## Cs4SnPb3Cl12 (Im-3m, no. 229)
PBE+D3(BJ) results
mh* (harmonic average over directions): 0.157 mₑ

## Al2SeS (P-6m2), neutral Al vacancy (next to 1 Al and 3 S), 32-atom cell, from the pure elements
LDA results
E_form: 2.9 eV

## monoclinic zirconium dioxide (P2_1/c, no. 14), neutral O vacancy defect (3-fold site), supercell of 24 atoms
HSE results
calculated widest DOS gap near the Fermi level EF: 3.615 eV
calculated E_gap (HOMO-LUMO): 1.429 eV
experimental value: undoped ZrO2 (monoclinic, P21/c): band gap = 5.83 eV (direct)

## half-Heusler ZrPtSn
GGA-PBE results
V/N: 22 Å3/atom

## Mo4Se7S (R3m, no. 160), ultrathin sheet, 2L
HSE06@PBE results
remark: doubtful
CBM depth below vacuum: 3.5 eV

## WMoSi4 (P4/mmm, no. 123)
optB88-vdW results
remark: doubtful: it includes the strain energy of another functional's geometry
ΔHf: -0.2 eV atom⁻¹

## cubic antiperovskite Ca3NSb
MACE-MPA-0+D3(BJ) (machine-learned potential) results
V/N: 22 Å3/atom
experimental value: volume = 22.87 Å³/atom (diffraction)

## β-tellurium trioxide, (11-20) slab, d_slab = 12.6 Å
PBE+D4 results
remark: doubtful: it includes the strain energy of another functional's geometry
E_surf: 1.2 J m-2

## Cd4SeTe3 (Pm, no. 6), substitutional Ga impurity at the Cd site (site 2 of 4), 1 out of 16
r²SCAN results
calculated widest DOS gap near the Fermi level EF: 0.544 eV
calculated E_gap (HOMO-LUMO): 0.000 eV

## Fe8CN (Fm-3m), Ni substituting for Fe (14-fold site), 12.5% Ni
GGA-PBE results
density of states N(E) averaged over approximately EF ± 0.4 eV: 0.902 states/eV per atom
near-EF spin polarization: -28.00 %
total magnetization of the cell: 16.67 Bohr magnetons
largest atomic spin magnetic moment: 3.012 Bohr magnetons

## GeSiO4 (C222_1, no. 20)
PBE0@PBE results
calculated direct gap Eg,dir: 7.216 eV

## Li3YBi2 (P-3m1, no. 164), (10-10) slab, d_slab = 8.1 Å
GGA-PBEsol results
remark: doubtful: it includes the strain energy of another functional's geometry
E_surf: 0.9 J m-2